Compound, Symmetry, Case, Functional, Remark, Result, expt.
Al2SbAs, Pmc21, -, r²SCAN+rVV10, -, net magnetic moment μ 0.0 μB/atom, -
HgW2Se2S2, P-3m1, -, r2SCAN, -, net magnetic moment μ 0.0 μB/atom, -
NaVN2, "R3, No. 146", He_i, r2SCAN, -, E_bind (single He interstitial) -0.06 eV; ΔV_rel(He_i) 0.4 Å3; change in the cell's net magnetic moment due to a single helium interstitial 0.00 Bohr magnetons, -
Nd16C2O23, "P1, No. 1", -, r2SCAN, -, formation energy -3.3 eV atom⁻¹, -
Ca3Mg3Te2O12, "Ia-3d, No. 230", -, r²SCAN+rVV10, -, formation energy -2.5 eV atom⁻¹, -
Ag3VS4, "P-43m, No. 215", -, r²SCAN+rVV10, -, volume 22 Å^3/atom, -
GaBS2, P63mc, (11-24) surface, r²SCAN+rVV10, -, E_surf 0.6 J/m2, -
BeGaAlO4, "R-3, No. 148", -, HSE06, -, calculated direct gap E_g^dir 5.74 eV; calculated E_g (with SOC) 5.74 eV, -
monoclinic NiP2, -, compare: structure, RPBE against the same structure relaxed again, -, DFT-RPBE total energy minus that of the lower structure reported for this attempt 1 meV atom⁻¹, -
Ga3Al4SbAs6, R3, -, HSE06, -, calculated direct gap E_g^dir 2.03 eV; calculated E_g (with SOC) 1.86 eV; theoretical density 4.44 g/cc; signed distance to the hull of all other phases (positive above) 19 meV atom⁻¹, -
Th8FeCo6NiSb8, "F-43m, No. 216", -, r²SCAN+rVV10, the magnetic order is undecided, net magnetic moment μ 0.0 μB/atom, -
SrP3, "C2/m, No. 12", -, r2SCAN, -, theoretical density 3.36 g/cc; signed distance to the hull of all other phases (positive above) -30 meV atom⁻¹; cohesive energy per atom 3.77 eV atom⁻¹, -
ScPtAl, "Imma, No. 74", -, r2SCAN, -, formation energy -1.1 eV atom⁻¹, -
SiTe2, I41/acd, -, r²SCAN+rVV10, -, net magnetic moment μ 0.0 μB/atom, -
beta-ZnMoO4, -, -, HSE06, -, volume 11 Å^3/atom, ZnMoO4 (P-1): volume 14.27 Å³/atom (diffraction)
Hf2Si3, Pmma, -, r2SCAN, -, volume 18 Å^3/atom, -
CsAl2Ti2F15, "R-3c, No. 167", -, r2SCAN, with most of the surface rearranged, mean specific surface energy of the Wulff polyhedron 0.33 J/m2; fractional area of the dominant set of symmetry-equivalent faces on the Wulff polyhedron 64 %; flatness of the equilibrium crystal shape 1.18; elongation of the crystal's equilibrium form 1; particle sphericity from the Wulff construction 0.84; formation energy of a 5 nm nanoparticle -3.668 eV atom⁻¹, -
VCrFeCo3, P3m1, -, r2SCAN, -, shear modulus μ 118 GPa; elastic modulus 293 GPa, -
(001)-oriented RhTa7Nb7ReO40 surface, "Cm, No. 8", -, r2SCAN, may be polar, E_surf 0.9 J/m2, -
MgO2, "Pnnm, No. 58", -, HSE06, -, calculated direct gap E_g^dir 5.80 eV, "MgO2 (Pa-3): optical gap 4.41 eV (nanostructure, UV-Vis absorption)"
Bi2Mg16O19, "Aem2, No. 39", -, r²SCAN+U, -, calculated VBM–CBM gap 1.6 eV, -
(110)-oriented Sr2RhH6 surface, "Fm-3m, No. 225", -, r2SCAN, -, E_surf 0.6 J/m2, -
ordered SnTe0.25Se0.75, "Cmc2_1, No. 36", -, HSE06, -, calculated direct gap E_g^dir 1.20 eV, -
ordered Lu6Zr5Ge0.5Si0.5O21, "P1, No. 1", -, r2SCAN, -, shear modulus μ 50 GPa; elastic modulus 131 GPa, -
Lu8Nb8O31, "P1, No. 1", -, r2SCAN, -, shear modulus μ 66 GPa; elastic modulus 175 GPa, -
Ni3Pt2, "P-1, No. 2", -, r2SCAN, -, incompressibility 220 GPa, -
BaCuSi4O10, P4/ncc, -, r²SCAN+U, -, theoretical density 3.47 g/cc; signed distance to the hull of all other phases (positive above) 3 meV atom⁻¹, "density 3.52 g/cm³ (effenbergerite, X-ray density)"
Mg3Si4H4Br6, "P-3m1, No. 164", -, r2SCAN, -, theoretical density 2.82 g/cc; signed distance to the hull of all other phases (positive above) 18 meV atom⁻¹; cohesive energy per atom 3.31 eV atom⁻¹, -
Sr2ScNbO6, P21/c, -, "r²SCAN, harmonic", -, "r2SCAN-calculated lowest optical vibrational frequency at Γ (minus sign for imaginary modes) 81 cm-1; max. phonon frequency at q = 0 (r2SCAN, without NAC) 813 cm-1; softest cell-doubling zone-boundary phonon in r2SCAN (imaginary frequencies given as negative) 67 cm-1; max. imag. phonon freq. (r2SCAN, listed as negative, 0 if none) 0 cm-1; maximum phonon energy ħω_max (r²SCAN) 813 cm-1; average phonon frequency ⟨ω⟩ calculated with r2SCAN 315 cm-1", -
Ca2GeO4, "Pbca, No. 61", -, r2SCAN, -, net magnetic moment μ 0.0 μB/atom, -
CaSn2F9, "P1, No. 1", -, r2SCAN, -, formation energy -3.1 eV atom⁻¹, -
ScHf3Pt4Ge4, "P-43m, No. 215", -, r2SCAN, -, calculated VBM–CBM gap 0.0 eV, -